First-principles data

As measured, CaPd2P2 (I4/mmm) has a = 4.147 Å (ThCr2Si2 type, X-ray powder diffraction). With PBEsol, we obtain for CaPd2P2 [I4/mmm] a lattice constant a of 4.1147 Å and a lattice constant c of 9.6127 Å.
With r2SCAN, we obtain for (Ca, Hf)-codoped w-AlN with Ca on 16.7% and Hf on 16.7% of cation sites ((0001) film, -2% biaxial strain, one Al32Ca8Hf8N48 SQS) (remark: not checked against measurements) a lattice constant a of 3.236 Å and a lattice constant c of 5.255 Å.
With PBEsol, we obtain for wurtzite GaN with La on 8.33% of the cation sites ((0001) film at +1% biaxial strain, one quasi-random Ga44La4N48 cell) (remark: not checked against measurements) a lattice constant a of 3.285 Å and a lattice constant c of 5.221 Å.
Calculations on TiO2 in the rutile structure with Sc on 1 of the Ti sites and F on 1 of the O sites in 16 formula units (space group Cm, lowest-energy configuration sampled, fully relaxed at zero pressure, a ≤ b in the parent rutile frame) with r²SCAN+rVV10 (remark: not checked against measurements) yield a lattice constant a of 4.601 Å, a lattice constant b of 4.601 Å, a lattice constant c of 2.967 Å, a volume per formula unit of 31.39 Å³ and a largest deviation of a cell angle from 90° of 0.3 degrees.
With r²SCAN+rVV10, we obtain for Hf0.5Zr0.5O2:Lu (Pca2₁, 6.25% cation-site substitution, 1.56% of O sites vacant for charge balance) ((001) film, -2% biaxial strain, one Hf15Zr15Lu2O63 SQS) (remark: not checked against measurements) a lattice constant a of 5.150 Å, a lattice constant b of 4.950 Å and a lattice constant c of 5.155 Å.
Calculations on sphalerite-type AlN with Ga occupying 50% of the cation sublattice (σ = 0, single SQS configuration, Al24Ga24N48) with LDA yield a lattice constant a of 4.399 Å.
Calculations on (Ca, Zr)-codoped w-Al0.75Sc0.25N with Ca on 8.33% and Zr on 8.33% of cation sites (σ = 0, single SQS configuration, Al28Sc12Zr4Ca4N48) with r2SCAN (remark: not checked against measurements) yield a lattice constant a of 3.339 Å and a lattice constant c of 5.045 Å.
Calculations on cubic zinc-blende ZnO with 4.17% of the cations substituted by Na and 4.17% by Sc (σ = 0, single SQS configuration, Zn44Na2Sc2O48) with PBEsol (remark: not checked against measurements) yield a lattice constant a of 4.575 Å.
Calculations on Nd-doped wurtzite AlN with Nd on 8.33% of cation sites (σ = 0, single SQS configuration, Al44Nd4N48) with PBEsol (remark: not checked against measurements) yield a lattice constant a of 3.182 Å and a lattice constant c of 5.060 Å.
Calculations on In-doped wurtzite GaN with In on 16.7% of cation sites ((0001) film, +2% biaxial strain, one Ga40In8N48 SQS) with LDA (remark: not checked against measurements) yield a lattice constant a of 3.275 Å and a lattice constant c of 5.168 Å.
With r²SCAN+rVV10, we obtain for wurtzite ZnS with Ca on 16.7% of the cation sites (stress-free, one quasi-random Zn40Ca8S48 cell) (remark: not checked against measurements) a lattice constant a of 3.918 Å and a lattice constant c of 6.267 Å.
Calculations on GaN, layered hexagonal, buckling suppressed by constraint, cation-site dopants Ca (16.7%) and Ge (16.7%) (σ = 0, single SQS configuration, Ga32Ca8Ge8N48) with PBEsol (remark: not checked against measurements) yield a lattice constant a of 3.433 Å and a lattice constant c of 4.619 Å.
With LDA, we obtain for 33.3 cation% Sc-doped layered hexagonal AlN (buckling suppressed, dopants filling complete columns parallel to c) (fully relaxed Al32Sc16N48 supercell) a lattice constant a of 3.397 Å and a lattice constant c of 4.267 Å.
In the lab, B20Na3 (Cmmm) shows a = 5.701, b = 18.695, c = 4.151 Å (diffraction, on the paper's own axes). With r2SCAN, we obtain for B20Na3 [Cmmm] (axis convention c < a < b) a lattice constant a of 5.676 Å, a lattice constant b of 18.622 Å and a lattice constant c of 4.127 Å.
Calculations on layered hexagonal AlN alloyed with Cr (4.17% of the cation sublattice), flat layers imposed (σ = 0, single SQS configuration, Al46Cr2N48) with r2SCAN (remark: not checked against measurements) yield a lattice constant a of 3.303 Å and a lattice constant c of 4.134 Å.
With r²SCAN+rVV10, we obtain for layered hexagonal GaN alloyed with Sc (25% of the cation sublattice), flat layers imposed (epitaxially strained to the (0001) plane of the wurtzite phase at 0% biaxial strain, single Ga36Sc12N48 SQS) (remark: not checked against measurements) a lattice constant a of 3.267 Å and a lattice constant c of 4.888 Å.